DFT results

When monoclinic Br₃V [No. 12] (AFM, alternating (001) planes) is calculated with HSE06+D3(BJ), the volume per atom is 26.2 Å3/atom. We ran HSE06 hybrid DFT on tetragonal CdIn₄MgY₆ [No. 123] and found that its volume per atom is 26.5 Å3/atom. When monoclinic Pd₂S₂SeTe [No. 4] is calculated with DFT (PBEsol), the volume per atom is 21.7 Å3/atom. We ran HSE06+D3 on alpha-CF4 [C2/c] (at 8 GPa) and found that its volume per atom is 9.5 Å3/atom. In experiments on CF4 (C2/c) at ambient pressure, the volume is 13.28 Å³/atom (diffraction). We ran HSE06 hybrid DFT on Bi2WO6 [Aea2] (+1% biaxial strain in the (100) plane) and found that its volume per atom is 14.3 Å3/atom. In experiments on unstrained Bi2WO6 (Pca21), the volume is 13.53 Å³/atom (296 K, diffraction). We ran r2SCAN+D3(BJ) on monoclinic BN₂Sb [No. 11] and found that its volume per atom is 17.9 Å3/atom. We ran vdW-DF on monoclinic Br₃S [No. 8] and found that its volume per atom is 33.3 Å3/atom. We ran BLYP on orthorhombic BiO₄Sc [No. 65] (at 2 GPa) and found that its volume per atom is 13.9 Å3/atom. When trigonal AgMo₂O₈Y [No. 164] is calculated with r2SCAN meta-GGA, the volume per atom is 16.8 Å3/atom. When tetragonal SeSn [No. 87] (at 1 GPa) is calculated with PET-OMat-S (machine-learned potential), the volume per atom is 32.9 Å3/atom. In the lab, SeSn (Fm-3m) at ambient pressure shows a volume of 27.27 Å³/atom (diffraction). When monoclinic O₃PbZr [No. 11] is calculated with HSE06 hybrid DFT, the volume per atom is 13.9 Å3/atom. In the lab, O3PbZr (Pbam) shows a volume of 14.25 Å³/atom (300 K, diffraction). When Co2Ag3Al3 [P4/mmm] is calculated with DFT (PBEsol), the volume per atom is 14.0 Å3/atom.